## ScCl3 (scandium chloride) (R-3, #148)
HSE06+D3 results
calculated band gap: 5.16 eV

## hübnerite (MnWO4), based on the r²SCAN + U crystal structure
LC-ωPBE results
calculated least direct gap: 8.74 eV

## Mo2BC (Cmcm, #63)
PBEsol results
formation energy: -0.34 eV/atom

## Cs2Cd3Te4 (Ibam)
B3LYP results
calculated band gap: 2.59 eV
measured: band gap 2.45 eV (single crystal, direct, undoped)

## orthorhombic LaGaO3 (Pnma)
LAK results
lattice constant a: 5.561 Å
lattice constant b: 7.875 Å
lattice constant c: 5.569 Å
measured: a = 3.875 Å (perovskite, on the paper's own axes)

## ilmenite NiTiO3 (R-3)
r²SCAN0 results
formation energy: -2.82 eV/atom
measured: formation enthalpy -1202.4 kJ/mol (298 K)

## Cu4O3 (copper oxide) (I4_1/amd, #141), using the r²SCAN-relaxed structure
HSE06 results
calculated least direct gap: 2.50 eV
measured: Cu4O3 (tetragonal paramelaconite, I41/amd): smallest direct gap 1.65 eV (film, UV-vis transmittance and reflectance)

## Sr(NO3)2 (Pa-3, #205)
rev-vdW-DF2 results
calculated band gap: 3.77 eV